Computed values

formula  space group  case  expt.  method  remark  result
CdZn2S3  Imm2, no. 44  biaxially strained by +0.5% in the (100) plane  -  PET-OMat-S+D3(BJ) (machine-learned potential)  -  volume 21.3 Å³/atom
BaK2S2  P-3m1, no. 164  -  -  PBE  -  volume 33.3 Å³/atom
Pb2SSe  R-3m  -  -  SevenNet-0 (machine-learned potential)  -  heat of formation -0.56 eV/atom
Mo2SSe3  -  free-standing 2D crystal, under an in-plane biaxial strain of +1.5%  -  GFN1-xTB (tight binding)  -  hole conductivity effective mass (directional harmonic mean) 1.594 m0; elastic strain energy 4.311 meV/atom; average in-plane stress (tensile positive) 1.392 N/m
15R-ZnS  R3m  -  volume 19.85 Å³/atom (15-layer polytype, diffraction)  PBEsol  -  volume 19.2 Å³/atom
TiIr2PtSi4  Pm, no. 6  uniaxial strain ∥ [010]: -1%  -  r2SCAN  -  volume 15.2 Å³/atom
WSeTe  -  free-standing 2D crystal  -  PET-MAD-S 1.6 (machine-learned potential)  -  heat of formation -0.31 eV/atom
Sn2SSe  R-3m  -  -  LDA  without LO-TO splitting  highest phonon wavenumber at q = 0 (without LO–TO splitting) 184 cm^-1
W3VS5Se3  P3m1, no. 156  biaxially strained by +3% in the (0001) plane  -  PBEsol  -  average DOS within approximately ±0.4 eV of the Fermi level 0.168 states/eV per atom; DOS spin polarization near EF -24.64 %; largest on-site spin moment 0.932 μB
A-type Sc2O3  -  -  -  r2SCAN  -  lowest zone-centre optic mode frequency (negative when imaginary) 189.2 cm^-1
Hf3ZrN4  Imm2, no. 44  -  -  rVV10  -  average DOS within approximately ±0.2 eV of the Fermi level 0.245 states/eV per atom
ScInN2  R-3m, no. 166  -  -  PET-MAD-S 1.6 (machine-learned potential)  -  compression modulus 194 GPa